Calculated properties

Zn2ZrTiN4 (No. 10); PET-MAD-S 1.6 (machine-learned potential); volume 10.6 Å^3/atom
Ru3Pt2Ni (P4/mmm), -0.75% biaxial strain in the (100) plane; MACE-MPA-0 (machine-learned potential); volume 13.9 Å^3/atom
BaSrAl3GaO8 (No. 143); rMS-RPBEl; volume 14.4 Å^3/atom
RbTcF6 (No. 225); PBEsol; volume 25.4 Å^3/atom
zincblende SiGe (No. 216); PBEsol; volume 21.3 Å^3/atom
lithium aluminum diselenide (LiAlSe2) (No. 122); LDA; volume 22.3 Å^3/atom
In4GaAsSb4 (No. 160), under an applied pressure of 6 GPa; HISS; volume 29.0 Å^3/atom
Si3C (P-3m1); HSE12s; volume 14.6 Å^3/atom
Al3NP2 (P3m1); PET-MAD-S 1.6+D3(BJ) (machine-learned potential); volume 16.7 Å^3/atom
BaCa3Ge8 (No. 155), -4.5% [0001] uniaxial strain; r2SCAN; volume 24.1 Å^3/atom
defect chalcopyrite cadmium indium telluride, under an applied pressure of 3 GPa; PBEsol; volume 31.6 Å^3/atom; vs experimental value: CdIn2Te4 (I-4) at ambient pressure: volume = 34.10 Å³/atom (diffraction)
Pb4Se3Te (No. 65); PBEsol; volume 29.7 Å^3/atom
GaAlB3N5 (R3m), +0.75% biaxial strain in the (0001) plane; PBEsol; volume 7.9 Å^3/atom
CuAuF4 (No. 12); HSE06+D3(BJ); volume 13.7 Å^3/atom
CuAuSn (I4/mmm), +1.5% biaxial strain in the (001) plane; r2SCAN; volume 18.3 Å^3/atom
ZrV4Hf (No. 216); PBEsol; volume 15.8 Å^3/atom